WPI (P-6m2) by PBE+D3(BJ) => volume per atom 19.5 Å3/atom
LiMnO2 (R3m) by PBE (remark: not the ground state) => volume per atom 9.6 Å3/atom; vs expt.: LiMnO2 (Pmmn): volume 9.24 Å³/atom (diffraction)
LuVIn (Fmm2), +1.5% biaxial strain in the (010) plane by MACE-MPA-0 (machine-learned potential) => volume per atom 22.0 Å3/atom
Ca2In (Pnma), -2% biaxial strain in the (001) plane by PBEsol => lattice parameter along the a axis 6.942 Å, lattice constant b 5.205 Å, length of lattice vector c 9.947 Å, mass density 3.603 g/cm^3, average nearest-neighbor distance ⟨dNN⟩ 3.241 Å, shortest Ca–neighbor distance in the first coordination shell 3.219 Å; vs expt.: Ca2In (Pnma): a = 7.275, b = 5.371, c = 9.99 Å (diffraction, on the paper's own axes)
Pb2SSe (R-3m), at 0.5 GPa by PBE => wavenumber of the lowest-lying optical phonon at the Brillouin zone centre (negative if imaginary) 56.40 cm-1
Na2SiO3 (Cmc21), +1.2% biaxial strain in the (010) plane by HSE06@PBE => calculated minimum direct band gap 5.920 eV
CuP2BiSe6 (P-31c) by PBE+D3(BJ) => volume per atom 23.8 Å3/atom; vs expt.: volume 24.57 Å³/atom (293 K, diffraction)
Al2AsP (P-4m2), -1% uniaxial strain along [110] by PBE => volume per atom 22.1 Å3/atom
Sc2Ga2AlN5 (R3m) by MACE-MPA-0 (machine-learned potential) => volume per atom 10.2 Å3/atom
germanium(IV) selenide (GeSe2) (P-3m1), on the lattice of TiSe2 by LDA => DOS near EF (about ±0.2 eV) 0.348 states/eV per atom
GaGeInO4 (R3m) by LDA => electron effective mass m* 0.26 m_e
SnSi9 (I-4m2), +1% uniaxial strain along [001], other dimensions held by PBE => calculated minimum direct band gap 0.311 eV
TiSi2O6 (C2), -0.5% biaxial strain in the (100) plane by HSE06 => calculated Eg 6.05 eV
SnPtS3Se, isolated sheet, +6% uniaxial strain along a shortest lattice vector by PBE => calculated minimum direct band gap 1.379 eV
2H-carborundum (P6_3mc) by PBEsol+D3 => volume per atom 10.4 Å3/atom; vs expt.: volume 10.34 Å³/atom (diffraction)
Fe3GaP (Pm-3m) by PET-OMat-S (machine-learned potential) => wavenumber of the lowest-lying optical phonon at the Brillouin zone centre (negative if imaginary) -77.17 cm-1